DFT results

Compound; Space group; Case; Functional; Result; experimental value
Ni2CuZn5; I4/mmm, No. 139; -; MACE-MPA-0 (machine-learned potential); "c44 80.51 GPa; Poisson's ratio from the Hill-averaged bulk and shear moduli 0.330; longitudinal wave speed cL in a polycrystal 4.634 km/s; polycrystalline shear wave velocity 2.334 km/s; Debye temperature from elastic constants 333.2 K"; -
Cs2N3Br; P4/mbm, No. 127; -; PBEsol; calculated energy gap 4.0 eV; -
SrCa3Ge2O8; Pm, No. 6; -; MS0; electron effective mass 0.40 m_0; -
TaSnSe2; P-6m2, No. 187; -; r²SCAN; "a-axis length 3.440 Å; lattice constant c 9.226 Å; D_calc 8.037 g/cm³; average nearest-neighbour interatomic distance 2.679 Å"; -
B2NP; P-4m2; at 4 GPa; PET-OMAD-S (machine-learned potential); "orientation-averaged phonon thermal conductivity at 300 K 105.7 W/m-K; κL perpendicular to c at 300 K 108.1 W/m-K; c-axis phonon thermal conductivity κph at T = 300 K 100.8 W/m-K; mean κ_lat of the monoisotopic crystal at T = 300 K 112.8 W/m-K"; -
BeHg3S2Se2; Fmm2, No. 42; -; r²SCANh; calculated energy gap 1.1 eV; -
WMo2S5Te; P3m1; +1% biaxial strain in the (0001) plane; r²SCAN+D3(BJ); min. optical phonon freq. at Γ (imag. as negative) 23.09 cm^-1; -
SrNbNO2; I4cm, No. 108; -; DD-RSH-CAM; calculated energy gap 3.6 eV; SrNbNO2 (alloy, I4/mcm): band gap = 1.9 eV (optical absorption edge)
AlB3N4; P-43m, No. 215; under uniaxial strain of -3% in the [111] direction; HSE06+BSE; real part of the complex refractive index at 589 nm with excitonic effects 2.142; -
Ag2SnS2Te; Imm2, No. 44; -; PET-OMat-S (machine-learned potential); enthalpy of formation -0.2 eV atom⁻¹; -
Ga4As2PSb; I-4, No. 82; -; HSE06; "a-axis length 5.742 Å; lattice constant c 11.47 Å; D_calc 5.106 g/cm³; average nearest-neighbour interatomic distance 2.445 Å"; -
NaCuF2; R-3m; -; evGW0@r²SCAN; calculated energy gap 4.5 eV; -